[PBEsol] Fe3Pt12Al [P4/mmm], +0.75% biaxial strain in the (001) plane: volume = 14.5 A^3/atom
[PBEsol] SrCa3Ti4O12 [Amm2, #38]: volume = 11.3 A^3/atom
[HSE06+D3] AuS2I [C222_1, #20]: volume = 29.6 A^3/atom
[PBEsol] MnPd4In5 [P4/mmm, #123]: volume = 17.1 A^3/atom
[r2SCAN] Li4YSc3Te8 [C2/m]: volume = 26.5 A^3/atom
[PBEsol] Ag2GeTe3 [Cmc2_1, #36]: volume = 30.3 A^3/atom
[WC] Sr2MgS3 [P-3m1, #164]: volume = 23.6 A^3/atom
[GFN1-xTB (tight binding)] Pb4SSeTe2 [Fmmm, #69]: volume = 27.2 A^3/atom
[LDA] cadmium indium sulfide [R3m, #160]: volume = 23.6 A^3/atom; vs experimental value: CdIn2S4 (Fd-3m): volume 22.48 Å³/atom (diffraction)
[PBEsol] Y2CuAgSe4 [Pm]: volume = 23.7 A^3/atom
[r2SCAN] double perovskite Ba2MgWO6 [Fm-3m]: volume = 13.4 A^3/atom; vs experimental value: volume 13.32 Å³/atom (diffraction)
[r2SCAN] BaCu2SiSe4 [I222], +0.8% uniaxial strain along [100]: volume = 25.5 A^3/atom
[PBEsol] BaSrRhH5 [Imm2, #44], +2.4% strain applied along the [100] axis: volume = 14.7 A^3/atom
[r2SCAN] Ni3AgSn3 [Cm, #8]: volume = 17.2 A^3/atom
[PET-OMat-S (machine-learned potential)] Lu2Co3NiSi4 [Ibam, #72], ordered, space group Ibam, 50% unlike pairs: volume = 14.3 A^3/atom
[PBEsol] NbNi5Pd3 [Imm2, #44]: volume = 12.5 A^3/atom
[r2SCAN] Sc2FeGaC [P4/mmm, #123]: volume = 14.9 A^3/atom
[vdW-DF] copper zinc germanium sulfide [Pmn2_1, #31], pressure: 12 GPa: volume = 18.0 A^3/atom
[TPSS] K2TeF2Cl4 [I4/mmm, #139]: volume = 28.3 A^3/atom
[N12] Hf2FeIr3 [Cmmm], +0.75% uniaxial strain along [001]: volume = 15.3 A^3/atom
[r2SCAN] PbAl2HfO6 [Amm2, #38]: volume = 11.2 A^3/atom
[r2SCAN] La4Pb2O [I4/mmm, #139], -1.2% strain applied along the [100] axis: volume = 30.3 A^3/atom
[PBEsol] PdAu2 [Fmmm, #69]: volume = 16.1 A^3/atom
[r2SCAN+rVV10] FePSe4 [C2/m, #12]: volume = 20.4 A^3/atom
[PET-OMat-S (machine-learned potential)] PbCdSn2S4 [Imma]: volume = 24.5 A^3/atom
[LDA] ZrRuMnAl [F-43m, #216]: volume = 14.3 A^3/atom
[PET-OMat-S (machine-learned potential)] Li2ThBi2 [P-3m1]: volume = 28.8 A^3/atom
[LAK] In7N2P5 [I-4m2, #119]: volume = 23.3 A^3/atom
[PET-OMat-S (machine-learned potential)] IrNiCuAl2 [P3m1], at 3 GPa: volume = 14.1 A^3/atom
[r2SCAN] Zn3CdHgSeTe4 [Pm, #6], -3% strain applied along the [010] axis: volume = 29.6 A^3/atom
[PBEsol] Ag4WO5 [I4/m, #87], biaxially strained by +1% in the (001) plane: volume = 13.6 A^3/atom
[LDA] Mg3Zn3Se5Te [P3m1]: volume = 24.6 A^3/atom